Computed values

Compound	Symmetry	Case	expt.	Functional	Atomic volume [Å^3/atom]
Pt$_4$NiCu$_3$	P4/mmm, no. 123	+1.5% [100] uniaxial strain	-	EAM (force field)	12.8
NbMo$_3$S$_3$Se$_5$	P3m1, no. 156	under 1 GPa pressure	-	r2SCAN+D3(BJ)	19.4
zircon-type ScVO4	I41/amd	+1.5% biaxial strain in the (110) plane	unstrained ScVO4 (I41/amd): volume 11.72 Å³/atom (diffraction)	DFT (PBEsol)	11.8
TiTa$_6$Nb$_2$	P$\bar{3}$m1, no. 164	-	-	DFT (r2SCAN)	17.9
InAl7As8	Pmm2	-	-	PET-OMAD-S (machine-learned potential)	23.5
Ag2TeBr6	R-3	-	-	MACE-MPA-0+D3(BJ) (machine-learned potential)	28.7
BaNb$_2$O$_6$	Pmma, no. 51	-0.8% equibiaxial strain in (010)	unstrained BaNb2O6 (P21/c): volume 13.86 Å³/atom (diffraction)	DFT (PBEsol)	13.7
Li$_2$CaPbCl$_6$	R3, no. 146	-3% [0001] uniaxial strain	-	hybrid DFT (HSE06)	24.1
C$_7$H$_5$P	Pc, no. 7	under 0.5 GPa pressure	-	r2SCAN+D3(BJ)	11.3
HfTiS3Se	Pm	+0.5% biaxial strain in the (100) plane	-	HSE06+D3	21.9
Cu$_2$B$_2$SSe$_3$	P1, no. 1	-	-	DFT (r2SCAN)	16.2
TiNi$_2$Zn$_3$	P4/mmm, no. 123	-	-	r2SCAN+rVV10	12.6
In3Ga5C6	Pm	-	-	DFT (r2SCAN)	14.5
MgHgSn2P4	I-4	-	-	PET-OMAD-S (machine-learned potential)	24.8
TaWMo$_2$C$_4$	P3m1, no. 156	-	-	DFT-LDA	10.2
BeCdZnSe$_3$	Imm2, no. 44	-2.4% [010] uniaxial strain	-	DFT (r2SCAN)	22.4
YCo2Si2	I4/mmm	at 5 GPa	-	r2SCAN+rVV10	13.9
Au3Sn	I4/mmm	-	-	r2SCAN+rVV10	18.8
Cu2CaGeTe4	C2	-	-	MACE-MPA-0 (machine-learned potential)	31.6
Rh$_3$Pt$_2$	R$\bar{3}$m, no. 166	-	-	DFT (r2SCAN)	14.4
CoAuCuSn$_3$	P$\bar{3}$m1, no. 164	-	-	MACE-MPA-0 (machine-learned potential)	19.8
AgCu$_2$SbSe$_4$	I$\bar{4}$2m, no. 121	-	-	DFT (r2SCAN)	24.2
inverse perovskite Sr$_3$GeO	Pnma, no. 62	-	volume 25.73 Å³/atom (diffraction)	DFT (PBEsol)	25.3
BaSrZn$_6$In	P3m1, no. 156	-	-	DFT (r2SCAN)	22.1
Ir$_7$Ni	Fm$\bar{3}$m, no. 225	-	-	PET-OMat-S (machine-learned potential)	14.2
RhSi$_4$O$_{10}$	P4/ncc, no. 130	-	-	r2SCAN+D3(BJ)	13.5
NiGe2	Fm-3m	-	-	DFT (PBEsol)	15.2
CdAlAsTe	R3m, no. 160	-	-	DFT (r2SCAN)	28.2
Ba$_2$SnTeS$_6$	Pmn2$_1$, no. 31	-	-	DFT (r2SCAN)	26.8
β-W	-	-	volume 16.42 Å³/atom (diffraction)	MACE-MPA-0 (machine-learned potential)	16.2
Ba$_4$SiGe$_3$	Cm, no. 8	-	-	DFT (r2SCAN)	32.7
Mg2SiO4	I-42d	-	Mg2SiO4 (Pnma): volume 10.37 Å³/atom (298 K, diffraction)	DFT (r2SCAN)	11.1